La3BCCl3 (P21/m): theory against experiment

### Volume
| source | value | notes |
|---|---|---|
| DFT-r2SCAN | 22.02 Å³/atom | calculated |
| experiment | 22.15 Å³/atom | diffraction |